DFT results

Compound, Space group, Case, experiment, Theory, Remark, Calculated Eg [eV]
InAl3N3As, "P3m1, trigonal", -, -, HISS, -, 0.00
CsZnBiF6 (cesium zinc bismuth fluoride), "P312, trigonal", -, -, GW (G0W0@HSE06), -, 7.85
Ag2TaAsO6, "P-1, triclinic", in the Ag2VAsO6 lattice, -, HISS, -, 4.12
Tl4H3F, "I4/mmm, tetragonal", -, -, DFT (r2SCAN), -, 0.00
Sc4PAsBi2, P2/m, at 1.5 GPa, -, DFT (r2SCAN), -, 0.00
NaAgMgSnS4, "I-4, tetragonal", -, -, vdW-DF3-opt2, -, 1.05
InSb3SeTe5, "R3m, rhombohedral", in the BiSb3SeTe5 lattice, -, HSE06+D3(BJ), -, 0.54
AuGeTe4, C2/m, -1.2% biaxial strain in the (010) plane, -, BEEF-vdW, -, 0.00
TiTa2Ge6, C222, -, -, DFT (LDA), -, 0.00
Rb2Ag2SeTe, "P-6m2, hexagonal", -, -, DFT (r2SCAN), -, 0.24
Ba2LaRuO6 (barium lanthanum ruthenium oxide), "R-3, rhombohedral", +2% [0001] uniaxial strain, -, hybrid DFT (HSE06), not the ground state, 2.24
SrCaSi (strontium calcium silicide), "P42/mmc, tetragonal", -, -, HSE12, -, 0.78
CsCl2 (cesium chloride), "I4/mmm, tetragonal", -1% [100] uniaxial strain, -, TPSS, -, 2.58
HfSSe, P3m1, at 1 GPa, -, N12, -, 0.26
MgSnN2, P3m1, -, "MgSnN2 (alloy, Fm-3m): band gap 2.3 eV", hybrid DFT (HSE06), -, 0.74
Ni2GaGe (nickel gallium germanide), "P63/mmc, hexagonal", -, -, PBEsol+DMFT, -, 0.00
ilmenite-type ZnTiO3, "R-3, rhombohedral", -, band gap 3.06 eV, PBE0, -, 5.51
Cs2Sr2PBi, "P4mm, tetragonal", +3% (100) biaxial strain, -, mBJ, -, 1.69
PtTiNb2S8 (platinum titanium niobium sulfide), "P3m1, trigonal", -1.2% (0001) biaxial strain, -, HSE06+D3(BJ), -, 0.00
MgSc2HfO6, R3, -, -, MVS, -, 5.42
CdBeSSe, "P-4m2, tetragonal", -, -, CAM-B3LYP, -, 5.51
orthorhombic LaYO3, -, P = 6 GPa, -, hybrid DFT (HSE06), -, 6.36
AgScSe2, I-42d, -, -, MS2, -, 1.83
HfMoTi2N4 (hafnium molybdenum titanium nitride), "Pmmm, orthorhombic", in the HfZrTi2N4 lattice, -, DFT-PBEsol, -, 0.00